First-principles data

## ordered Ag2Mo0.5W0.5O4 [F-43m]
SCAN+rVV10 results
V/N: 14.2 Å3/atom

## Rh7Al3 [C2/m]
PET-MAD-S 1.6 (machine-learned potential) results
V/N: 13.6 Å3/atom

## ordered Zn0.2Hg0.8Se0.2Te0.8 [P1]
Stillinger-Weber (force field) results
V/N: 31.3 Å3/atom

## ordered YSc0.5In0.5N2 [Pmm2]
DFT-r2SCAN results
V/N: 13.4 Å3/atom

## Y6CSe3S2 [C2/m]
DFT-PBEsol results
V/N: 21.0 Å3/atom

## AuSO4 [I-4]
DFT-r2SCAN results
V/N: 13.3 Å3/atom
measured: AuSO4 (Pbca): volume = 14.71 Å³/atom (diffraction)

## YCoSb2 [P4/nmm]
MACE-MPA-0 (machine-learned potential) results
V/N: 22.3 Å3/atom

## Hf3Zr3FeSe2 [P31m]
r²SCAN+rVV10 results
V/N: 18.8 Å3/atom